orthorhombic BaCl₂ | PBE | volume per atom: 30 Å3/atom [observed: volume 29.24 Å³/atom (diffraction)]
NaCsGeCl6 in F-43m | PBEsol | ΔEf: -1.3 eV per atom
Ti₂PbSrO₆ in No. 123 | PBE | theoretical smallest direct gap: 1.989 eV
SnS2, sheet, +4% biaxial strain in its plane | LDA | effective mass of electrons: 0.39 m₀
Fe2CoMn in R3m | PET-OMat-S (machine-learned potential) | lowest zone-centre optic mode frequency (negative when imaginary): 120.9 cm-1
chalcopyrite GaCuSe₂, uniaxial [110] strain of +0.5% | PBE+rVV10L | theoretical smallest direct gap: 0.172 eV [observed: unstrained GaCuSe2 (chalcopyrite, I-42d): band gap 1.68 eV]
B₂NP in No. 160, under biaxial strain of -1% in the (0001) plane | LDA | unit cell dimension a: 2.847 Å | cell length c: 14.38 Å | density: 3.287 g/cc | mean NN distance: 1.666 Å | smallest first-neighbour distance of phosphorus: 1.827 Å | longest P–X distance (X = first-shell neighbor): 1.954 Å
ZnHgSTe in No. 160 | SevenNet-0 (machine-learned potential) | C44: 8.29 GPa
In2GeGa2Te5 in R3m, -0.5% biaxial strain in the (0001) plane | PBEsol (remark: doubtful) | strain-induced change in total energy: 0.362 meV/atom
W₃V₂TiN₆ in No. 44, uniaxial [001] strain of +3% | MACE-MPA-0 (machine-learned potential) | strain-induced change in total energy: 11.08 meV/atom | uniaxial stress σ (positive in tension): 11.86 GPa
LaMnSi2 in Cmcm, -3% biaxial strain in the (100) plane, other dimensions held | PBEsol | D(E) averaged from about 0.2 eV below to about 0.2 eV above EF: 0.461 states/eV per atom | spin polarisation in the vicinity of the Fermi level: -18.09 % | largest single-site spin moment (m_max): 1.743 Bohr magnetons | avg. in-plane stress (+ = tension): -9.302 GPa [observed: unstrained LaMnSi2 (TbFeSi2 type, Cmcm): ordered moment 2.07 μB (for Mn, neutron diffraction)]
NaRbHI in No. 99 | PBE | ΔEf: -0.8 eV per atom
NaInClI in P4/mmm | PBE | volume per atom: 36 Å3/atom
W₃TaS₆Te₂ in No. 187, under biaxial strain of +3% in the (0001) plane | PBE+D3(BJ) (remark: doubtful) | D(E) averaged from about 0.4 eV below to about 0.4 eV above EF: 0.251 states/eV per atom
AlGaCu₂O₄ in No. 10, under 5 GPa | PBE | longest O–X distance (X = first-shell neighbor): 2.003 Å | ΔV/V: -3.064 %
CaLi₂SiO₄ in No. 152, uniaxial [0001] strain of -1.2% | PBEsol | avg. transverse strain εT: 0.356 %
HfZrAl6 in I4mm | PBEsol | theoretical band gap: 0.0 eV
L12 SnMg₃ | PBE | elastic-constant Debye temperature TD: 300.5 K
Ge5Se2Te3 in R-3m, at 0.5 GPa | HSE06 | theoretical smallest direct gap: 0.513 eV
Ga₂NP in No. 160 | LDA | D(E) averaged from about 0.2 eV below to about 0.2 eV above EF: 0.077 states/eV per atom
wurtzite AlSb in No. 186, under biaxial strain of -1.5% in the (0001) plane | PBE+D3(BJ) | volume per atom: 29 Å3/atom [observed: unstrained AlSb (F-43m): volume 28.86 Å³/atom (diffraction)]
Sn₂ZnCdO₆ in No. 146, under biaxial strain of +0.75% in the (101̄0) plane | SevenNet-l3i5 (machine-learned potential) | volume per atom: 13 Å3/atom
MoSSe in No. 186, under biaxial strain of +1.6% in the (0001) plane | r2SCAN | theoretical band gap: 0.7 eV [observed: MoSSe (P3m1): optical gap 1.68 eV (film, 1 layer, photoluminescence)]
AuCa₂As in No. 225 | CHGNet 0.3.0 (machine-learned potential) (remark: without LO-TO splitting) | highest optical phonon frequency at Γ: 141 cm-1